First-principles data

BaSrZr₂O₆ (barium strontium zirconium oxide) (#63), ε_biax = +1.6% in the (001) plane by DFT (r2SCAN) → mean atomic volume 14.7 Å3/atom
moncheite (PtTe₂) by PBE+D3(BJ) → length of lattice vector a 4.052 angstrom, c 5.081 angstrom, volumetric mass density 10.35 g cm⁻³, average nearest-neighbor distance 2.705 angstrom; vs experiment: a = 4.018, c = 5.212 Å (CdI2 type), density = 10.16 g/cm³ (moncheite)
GaSb (gallium antimonide), (001) in-plane biaxial strain of +4.5%, no out-of-plane cell relaxation by MACE-MPA-0 (machine-learned potential) (remark: without LO-TO splitting) → maximum zone-center phonon frequency (no LO-TO splitting) 178 cm⁻¹; vs experiment: GaSb (F-43m): highest zone-centre phonon = 226 cm⁻¹ (by Raman scattering, on a bulk sample)
GeN₄Si₂ (#9), uniaxially strained by +0.5% along [010] by GFN1-xTB (tight binding) → calculated Eg (direct) 3.631 eV
Co₃GeHf₃Si₂ (#174) by rVV10 → electronic density of states near the Fermi level (within about 0.2 eV) 0.678 states/eV per atom, electron spin polarization in an energy window around EF 4.53 %, largest on-site spin moment 0.262 μ_B
Pb2ZrHfO6 (P4/mmm) by hybrid DFT (HSE06) → calculated band gap 3.49 eV
Sr4AuInN2 (Amm2) by SevenNet-l3i5 (machine-learned potential) (remark: without LO-TO splitting) → maximum zone-center phonon frequency (no LO-TO splitting) 342 cm⁻¹
anti-CdCl2-type Cs₂O (#166), (0001) in-plane biaxial strain of +2.4%, no out-of-plane cell relaxation by DFT (LDA) → softest optical mode frequency at q = 0 (negative if unstable) 53.45 cm⁻¹
ScInGa₂O₆ (scandium indium gallium oxide) (#146), (0001) in-plane biaxial strain of -1.5%, no out-of-plane cell relaxation by DFT (LDA) (remark: doubtful) → direction-averaged hole mass mh (harmonic mean) 2.241 m0, strain energy per atom 8.730 meV per atom
GeO₆Si₂ (#5) by DFT (PBE) (remark: without LO-TO splitting) → maximum zone-center phonon frequency (no LO-TO splitting) 1084 cm⁻¹
Ba2ZnB6O12 (R-3) by SevenNet-0 (machine-learned potential) → ΔHf -2.57 eV atom⁻¹
intermetallic Fe₃Co₃Ni₄ (#99), uniaxially strained by -2% along [001] by SevenNet-0 (machine-learned potential) → mean atomic volume 11.0 Å3/atom
intermetallic Cu₆SnGa (#25) by optB88-vdW → mean atomic volume 14.2 Å3/atom
VF2 (P42/mnm), +1% biaxial strain in the (001) plane, other dimensions held by mBJ → direction-averaged hole mass mh (harmonic mean) 4.707 m0, largest on-site spin moment 2.761 μ_B
NbP (niobium phosphide) (#187) by SevenNet-0 (machine-learned potential) → softest optical mode frequency at q = 0 (negative if unstable) 253.4 cm⁻¹
TiV₂NbO₈ (titanium vanadium niobium oxide) (#47) by DFT (LDA) → net magnetic moment μ 0.22 μB/atom
TiO2 (P3221), +2.4% biaxial strain in the (11-20) plane by PBEsol+U (remark: doubtful) → direction-averaged hole mass mh (harmonic mean) 1.735 m0; vs experiment: unstrained TiO2 (anatase, I41/amd): hole mass = 0.8 m_e (298 K)
intermetallic TiCuAl₄ (#38), ε_biax = -0.5% in the (001) plane by DFT (PBE) → longest Ti bond length in the first coordination shell 2.864 angstrom, strain component in the direction normal to (001) 0.424 %
PbSrRu₂O₆ (lead strontium ruthenium oxide) (#44) by DFT (LDA) → net magnetic moment μ 0.25 μB/atom
Sb₂Se₂SnTe₂ (#166), ε_biax = -0.8% in the (0001) plane by SCAN → calculated band gap 0.00 eV
SrAg4CaO4 (C2) by DFT (PBE) → average distance from the Ca site to its 4 nearest neighbors 2.273 angstrom
AlCNbSi (#164) by PET-OMat-S (machine-learned potential) → softest optical mode frequency at q = 0 (negative if unstable) 28.34 cm⁻¹
FeCoB (iron cobalt boride) (#46), ε_biax = +0.75% in the (001) plane by MACE-MPA-0 (machine-learned potential) → strain energy per atom 1.470 meV per atom, mean in-plane stress (negative in compression) 3.531 GPa
Mg₅ZnSe₆ (magnesium zinc selenide) (#65) by DFT (r2SCAN) → direction-averaged hole mass mh (harmonic mean) 0.508 m0
NbCrAlC (niobium chromium aluminum carbide) (#186) by DFT (PBE) → electronic density of states near the Fermi level (within about 0.2 eV) 0.564 states/eV per atom
intermetallic ThFe₄Al₈ (#139) by DFT (r2SCAN) → net magnetic moment μ 0.51 μB/atom
Pb₂SnTiO₆ (lead tin titanium oxide) (#25) by DFT (r2SCAN) → effective mass of electrons 0.65 m0
Ca₂CuO₃ (calcium copper oxide) (#71) by DFT (PBEsol) → ΔHf -2.28 eV atom⁻¹
BrClLi₆O₂ (#123) by PBE+D3(BJ) → calculated band gap 4.60 eV
cattierite (CoS₂) by hybrid DFT (HSE06) → net magnetic moment μ 0.33 μB/atom; vs experiment: saturation moment per atom = 0.28 μB (bulk, printed per Co atom)
Al₄S₃Se (#156) by PBE+D3(BJ) → calculated band gap 1.29 eV
K₂TaNbO₆ (potassium tantalum niobium oxide) (#225) by DFT (PBE) → volumetric mass density 5.726 g cm⁻³, average nearest-neighbor distance 2.176 angstrom, length of lattice vector a 8.040 angstrom, average distance from the K site to its 3 nearest neighbors 2.843 angstrom